Calculated properties

AlNbO$_4$ (aluminium niobate) [Pbcn], -2.4% biaxial strain in the (001) plane
functional: SevenNet-0 (machine-learned potential)
cell volume per atom: 10 Å3/atom

ordered GaP$_{0.625}$As$_{0.375}$ [Pm], +1% biaxial strain in the (100) plane
functional: revPBE
cell volume per atom: 23 Å3/atom

BaTiO3 [Amm2], +2% biaxial strain in the (001) plane
functional: MACE-MPA-0 (machine-learned potential)
cell volume per atom: 14 Å3/atom
experiment: unstrained BaTiO3 (Amm2): volume 12.87 Å³/atom (diffraction)

HfSiC$_2$ [R3m], at 9 GPa
functional: DFT-PBE
cell volume per atom: 13 Å3/atom

VNbO4 [Cmmm], +0.5% biaxial strain in the (100) plane
functional: DFT-PBE
cell volume per atom: 11 Å3/atom

PtNiGe$_3$ [P3m1]
functional: SevenNet-0 (machine-learned potential)
cell volume per atom: 16 Å3/atom

Cu2O [Pn-3m]
functional: DFT-PBE
cell volume per atom: 13 Å3/atom
experiment: volume 12.96 Å³/atom (diffraction)

SiO$_2$ (silicon dioxide) [Ima2]
functional: PET-MAD-S 1.6 (machine-learned potential)
cell volume per atom: 18 Å3/atom
experiment: SiO2 (P3221): volume 12.56 Å³/atom (298 K, diffraction)